FePrSi (P4/nmm) by r2SCAN (remark: 4f moments left out) => maximum local magnetic moment 2.44 μ_B, saturation magnetization 0.00 T, absolute DOS spin polarization at E_F 0.00 %, lowest energy among non-FM spin configurations, referenced to FM -112 meV per magnetic atom
TiMo2AlC2 (P63/mmc) by PBEsol => calculated VBM–CBM gap 0.00 eV
ordered As2Te1.5S1.5 (Cm) by r2SCAN+rVV10 => formation energy -0.05 eV/atom
SrMn7O12 (Im-3), neutral O vacancy by r2SCAN => change in net spin moment caused by a single vacancy 2 μ_B
pyrite-type MgSe2 (Pa-3), (100) surface by r2SCAN (remark: on (100), next to Se) => energy barrier for H2 dissociation from the molecularly adsorbed state (r²SCAN) 1.39 eV, ΔE‡_diss from H2(g) (r²SCAN) 1.298 eV, r2SCAN dissociative adsorption energy of H2 (adjacent fragments) 1.08 eV, transition-state energy E_TS for dissociative adsorption of H2 (r²SCAN) 1.30 eV
MgZnNiMnTi4O12 (P1) by r2SCAN+U => maximum local magnetic moment 4.11 μ_B, saturation magnetization 0.00 T, lowest energy among non-FM spin configurations, referenced to FM -2 meV per magnetic atom
MgSiO3 (C2/c) by r2SCAN => volume per atom 11.5 Å^3/atom; vs experiment: MgSiO3 (Pbca): volume = 10.41 Å³/atom (diffraction)
PdTe7Se32 (P1), (100) surface by r2SCAN+rVV10 => specific surface energy 0.13 J/m²
cubic Laves phase lanthanum dialuminide by r2SCAN => phonon-limited resistivity at 300 K along the most conductive direction (r2SCAN) 50.14 μΩ·cm, ratio of the largest to the smallest principal resistivity calculated with r2SCAN 1.00, electrical resistivity due to phonon scattering at 77 K, calculated with Ziman's formula and the r2SCAN functional 8.04 μΩ·cm, temperature coefficient of the phonon-limited resistivity at 300 K in r2SCAN 0.363 % per K, r2SCAN Drude scattering time τ at 300 K 6.9 fs, r2SCAN plasma frequency 3.77 eV
Ni2ZrSi2(112) surface (I4/mmm), spin polarisation off by r2SCAN => specific surface energy 2.11 J/m²
In5CuDy (P4/mmm) by LDA => formation energy -0.27 eV/atom
Hf5Ga2N3(0001) surface (R-3m) by learned potential, on a structure that it relaxed and DFT didn't => CO adsorption energy E_ads by machine-learned force field (MLFF-optimised geometry, not re-optimised with DFT) -2.70 eV
Ga6Ba5O14(111) surface (Cmc2_1) by r2SCAN => CO adsorption energy (ΔE_ads) at a cationic metal or metalloid center -0.28 eV
SnK2Te3(210) surface (P-1) by r2SCAN (remark: perhaps lowered by a distortion) => specific surface energy 0.14 J/m²
Mg3Ba2Si4 (Cmcm) by r2SCAN => total magnetic moment per atom 0.00 μ_B/atom
NiNbGe (Pnma), neutral Nb vacancy by r2SCAN => change in net spin moment caused by a single vacancy 0.00 μ_B
Ni2LuGe2 (I4/mmm) by r2SCAN => compression modulus 135 GPa
CoCd31O16Te16 (C2) by r2SCAN => formation energy -0.78 eV/atom
Mg4HgS5 (Cmc21), neutral Mg vacancy by r2SCAN => change in net spin moment caused by a single vacancy 0.00 μ_B
BaSn3O4 (P-62c) by G0W0 with the Bethe-Salpeter equation (from r2SCAN) => calculated optical gap E_opt from G_0W_0 plus the Bethe-Salpeter equation 2.85 eV, energy of the lowest-lying direct excitonic state at the G₀W₀+BSE level 2.85 eV, calculated excitonic binding energy entering the optical bandgap 0.20 eV
MnPS3 (C2/m) by r2SCAN+rVV10 => exfoliation energy (E_exf) 16.4 meV/Å², exfoliation energy per unit area without the van der Waals term 2.97 meV/Å²
rubidium cadmium chloride (Pnma) by HSE06+D3 => calculated minimum direct energy gap 5.30 eV, calculated band gap with SOC 5.14 eV, ρ 3.84 g/cm^3, formation energy with respect to competing phases -36 meV/atom
MgCl6 (P-1) by HSE06 => calculated VBM–CBM gap 3.55 eV
Zn4Hg3Mg8SrS16(100) surface (I-4m2) by r2SCAN => specific surface energy 0.51 J/m²